DFT results

At the DFT-PBEsol level, hcp Co in P63/mmc shows an isotropic aggregate VS of 3.607 km s⁻¹ and a Debye temperature derived from elastic moduli of 549.2 K. When it is measured, the transverse speed of sound is 3000 m/s and the Debye temperature is 445 K (hcp). At the DFT-PBE level, ordered Si0.5Ge0.5 in Imm2, No. 44 shows an isotropic aggregate VS of 3.806 km s⁻¹ and a Debye temperature derived from elastic moduli of 446.9 K. At the GFN1-xTB (tight binding) level, BC8 Si shows an isotropic aggregate VS of 4.262 km s⁻¹ and a Debye temperature derived from elastic moduli of 517.7 K. In experiments on it, the Debye temperature is 517 K (polycrystal, calorimetric, low-temperature heat capacity). In experiments on Si (Fd-3m), the transverse speed of sound is 5.34 km/s. According to PBE+D3(BJ), gallium antimonide (GaSb) in F-43m, No. 216 (fixed InSb cell) has an isotropic aggregate VS of 2.241 km s⁻¹ and a Debye temperature derived from elastic moduli of 222.8 K. Experiment gives unstrained GaSb (zincblende, F-43m) a Debye temperature of 266 K (300 K).